HSE06 gives MgSb2O6 (magnesium antimonate) in Pbcn, orthorhombic a formation energy per atom of -1.7 eV atom⁻¹. In the lab, MgSb2O6 (bystromite (tetragonal), P42/mnm) shows a formation enthalpy of -1743 kJ/mol (powder, 298.15 K, high-temperature oxide melt solution calorimetry).

r2SCAN+rVV10 gives the (100) facet of As2Cl in C2/m, monoclinic a surface energy per unit area of 0.2 J m⁻².

r²SCAN gives Zr3Co8Cu in R3m (no spin) a bulk modulus B of 206 GPa.

r²SCAN gives 4H-barium ruthenate (non-spin-polarized) a formation energy per atom of -2.0 eV atom⁻¹.

HSE06 gives Zn3V2O8 in Cmce a calculated VBM–CBM gap of 4.3 eV. In the lab, it shows a band gap of 2.96 eV (powder, UV-vis absorption edge with integrating sphere).

r2SCAN+rVV10 predicts that Sr2(O2)F2 in C2/m has a formation energy per atom of -3.2 eV atom⁻¹.

r²SCAN predicts that CsLiZn3O4 in Cm, monoclinic has a theoretical density of 5.61 g/cm^3, an E_hull (compound itself excluded from the hull) of 29 meV/atom and an E_coh of 3.63 eV atom⁻¹.

r2SCAN+rVV10 gives Ni(N2H5)2(SO4)2 in P-1 a total magnetic moment per atom of 0.0 μ_B/atom.